{"compound": "AsBiLa4Se2", "space_group": "P2/m", "method": "r²SCAN", "unit-cell parameter a [Å]": 7.642, "unit-cell parameter b [Å]": 4.439, "unit-cell edge length c [Å]": 7.737}
{"compound": "intermetallic Ti2TaCo3", "space_group": "P4/mmm", "method": "r²SCAN", "unit-cell parameter a [Å]": 2.891, "unit-cell edge length c [Å]": 9.419, "volumetric mass density [g/cc]": 9.569, "mean nearest-neighbor separation [Å]": 2.516, "closest atom–atom distance [Å]": 2.450}
{"compound": "Zr4BN2", "space_group": "P21/m", "system": "P substituting for N, 1 in 8", "method": "r²SCAN", "unit-cell parameter a [Å]": 3.362, "unit-cell parameter b [Å]": 11.34, "unit-cell edge length c [Å]": 5.678, "average bond length at the dopant site (6 nearest neighbors) [Å]": 2.477, "ΔV_atom/V_atom [%]": 3.621}
{"compound": "intermetallic InSn", "space_group": "Pmmn", "system": "Zn_In defect, 25% Zn", "method": "GGA-PBEsol", "remark": "doubtful: the k-mesh, or the interpolation on it, may be too coarse", "unit-cell parameter a [Å]": 3.401, "unit-cell parameter b [Å]": 4.097, "unit-cell edge length c [Å]": 7.115}
{"compound": "barium copper oxide (BaCu2O2)", "space_group": "I4_1/amd", "system": "Hg_Cu defect, 1 in 12", "method": "HSE06", "unit-cell parameter a [Å]": 5.802, "unit-cell edge length c [Å]": 10.14, "average bond length at the dopant site (2 nearest neighbors) [Å]": 2.402, "ΔV_atom/V_atom [%]": 2.599}
{"compound": "B8 AlP", "system": "Ir_Al defect, 4.17% Ir", "method": "r²SCAN", "unit-cell parameter a [Å]": 3.605, "unit-cell edge length c [Å]": 5.661, "average bond length at the dopant site (6 nearest neighbors) [Å]": 2.466, "ΔV_atom/V_atom [%]": -0.386}
{"compound": "strontium platinum aluminum silicide (SrPtAl2Si)", "space_group": "I4mm", "method": "r²SCAN", "unit-cell parameter a [Å]": 4.228, "unit-cell edge length c [Å]": 10.98, "volumetric mass density [g/cc]": 6.170, "mean nearest-neighbor separation [Å]": 2.634, "closest atom–atom distance [Å]": 2.499}
{"compound": "FeO6Rb2Se2", "space_group": "R-3m", "method": "r²SCAN", "unit-cell parameter a [Å]": 5.625, "unit-cell edge length c [Å]": 19.30}
{"compound": "Ga3AlN3P", "space_group": "Pm", "system": "Si substituting for Ga (site 1 of 3), 1 in 12", "method": "r²SCAN", "unit-cell parameter a [Å]": 5.398, "unit-cell parameter b [Å]": 3.323, "unit-cell edge length c [Å]": 5.824, "average bond length at the dopant site (4 nearest neighbors) [Å]": 1.898, "ΔV_atom/V_atom [%]": -0.097}
{"compound": "potassium beryllium oxide (K2BeO2)", "space_group": "P2_1/c", "method": "GGA-PBEsol", "unit-cell parameter a [Å]": 7.034, "unit-cell parameter b [Å]": 5.734, "unit-cell edge length c [Å]": 10.46, "volumetric mass density [g/cc]": 2.505, "mean nearest-neighbor separation [Å]": 1.970, "β angle of the conventional unit cell [degrees]": 131.4, "lab value": "a = 7.09 Å (X-ray diffraction, on the paper's own axes)"}
{"compound": "O8P2RuSr", "space_group": "C2/m", "system": "As_P defect, 1 in 6", "method": "r²SCAN", "unit-cell parameter a [Å]": 8.002, "unit-cell parameter b [Å]": 5.270, "unit-cell edge length c [Å]": 7.408, "average bond length at the dopant site (4 nearest neighbors) [Å]": 1.692, "ΔV_atom/V_atom [%]": 1.277}
{"compound": "BaCu2Te2", "space_group": "Pnma", "method": "r²SCAN", "unit-cell parameter a [Å]": 10.13, "unit-cell parameter b [Å]": 4.447, "unit-cell edge length c [Å]": 11.48, "lab value": "a = 10.124, b = 4.458, c = 11.464 Å (powder X-ray diffraction, on the paper's own axes)"}
{"compound": "γ-Fe", "method": "r²SCAN", "unit-cell parameter a [Å]": 3.647, "lab value": "a = 3.656 Å (γ (fcc))"}
{"compound": "niobium molybdenum tin sulfide (NbMoSn2S8)", "space_group": "Pmm2", "system": "Ga_Sn defect (site 2 of 2), 1 in 4", "method": "r2SCAN+rVV10", "unit-cell parameter a [Å]": 3.410, "unit-cell parameter b [Å]": 12.01, "unit-cell edge length c [Å]": 6.091, "average bond length at the dopant site (6 nearest neighbors) [Å]": 2.561, "ΔV_atom/V_atom [%]": -2.208}
{"compound": "lanthanum rhodium phosphide (LaRhP)", "space_group": "P6_3/mmc", "method": "r²SCAN", "unit-cell parameter a [Å]": 4.120, "unit-cell edge length c [Å]": 8.414}
{"compound": "calcium scandium sulfide (CaScS2)", "space_group": "R-3m", "system": "Cd_Ca defect, 1 in 7", "method": "r²SCAN", "unit-cell parameter a [Å]": 3.781, "unit-cell edge length c [Å]": 19.39, "average bond length at the dopant site (6 nearest neighbors) [Å]": 2.789, "ΔV_atom/V_atom [%]": 0.225}